Calculated properties

As measured, SnSSe (alloy, P-3m1) has a band gap of 1.59 eV (nanostructure, diffuse reflectance). LDA gives a 2D slab of Janus SnSSe [P3m1] (2 layers) a calculated band gap of 0.77 eV.

PBEsol gives the (001) Ti2NbN3 surface [I4/mmm] (19.4 Å film) a calculated band gap of 0.00 eV.